Simulation summary

r²SCAN run on Sc3Se (301) (space group Pnma, #62) finished: workfunction = 3.1 eV
r²SCAN run on Ru9CoMn3 (010) (space group P1, #1) finished: surface energy = 2.4 J m-2
r²SCAN run on beta-Al9Mn3Si finished: crystallographic density Dx = 3.91 g/cm^3, E_hull (compound itself excluded from the hull) = -19 meV atom⁻¹, E_coh = 3.83 eV per atom, DOS at EF = 0.38 per eV per atom
r2SCAN+rVV10 run on CsCdP (space group P63/mmc) finished: ΔHf = -0.5 eV per atom
r²SCAN run on In2Mg3S6 (space group C2/m, #12) finished: crystallographic density Dx = 3.70 g/cm^3, E_hull (compound itself excluded from the hull) = 68 meV atom⁻¹, E_coh = 3.72 eV per atom
r²SCAN run on ScMn2Pt9 (space group P4/mmm) finished: elastic shear modulus = 91 GPa, Young's modulus = 240 GPa
band alignment in G0W0 (on r2SCAN's bands) run on SiSe2 (110) (space group I-42d, #122) finished: G₀W₀ ionisation potential (IP) = 7.71 eV, G0W0 electron affinity of the most stable surface = 3.81 eV
PBEsol ΔSCF, scaled to measurement run on Sr2Cs3H7 (space group I4/mmm, #139) finished: estimated lowest 4f→5d absorption energy of Ce³⁺ = 2.55 eV